Crystal	Space group	Case	Method	Remark	Theoretical min. direct gap [eV]	observed
HfC	#186	under biaxial strain of -1.5% in the (0001) plane	revPBE	-	0.903	-
BaCaSn2O6	#123	-	PBEsol	-	1.507	-
CaMgSi	#62	under biaxial strain of -2.25% in the (001) plane	HSE06	doubtful: the step to a band edge, which was taken from another method's bands, may not hold here	0.400	unstrained CaMgSi (Pnma): band gap 0.26 eV (photoemission)
MoSSe	#186	-	optB88-vdW	-	1.459	-
ScN	F-43m	on the lattice of InN	HSE06	-	3.614	unstrained ScN (rock-salt, Fm-3m): smallest direct gap 2.1 eV
hexagonal InGaO3	#194	under biaxial strain of +2% in the (0001) plane	GW (G₀W₀@PBE)	-	2.917	unstrained InGaO3 (β-Ga2O3 type, C2/m): band gap 3.3 eV (approximate)
WMoS3Se	#156	under biaxial strain of -1.5% in the (0001) plane	PBE+D3(BJ)	-	1.325	-
WMoSe4	#187	-	GFN1-xTB (tight binding)	-	1.284	WMoSe4 (alloy, P63/mmc): smallest direct gap 1.56 eV (optical absorption at room temperature)
BiSbS3	-	two-dimensional (2D) nanosheet	PBE0@PBE	-	2.845	-
Mg3SeTe2	C222	-	LDA	-	1.008	-
HfTiSi2N4O2	#1	-	LDA+U	-	2.545	-
ZnSnO2	#74	-	HSE06@PBE	-	2.680	-
K2TaNbO6	#123	under biaxial strain of +2% in the (001) plane	revPBE	-	1.968	-
BeZn2S2Se	#156	-	HSE06@PBE	-	3.077	-
Na2FCl	#166	-	HSE06@PBE	-	5.632	-
SiGe	#51	+3.6% shear, axes [010] and [100]	GW (G₀W₀@PBE)	-	0.947	-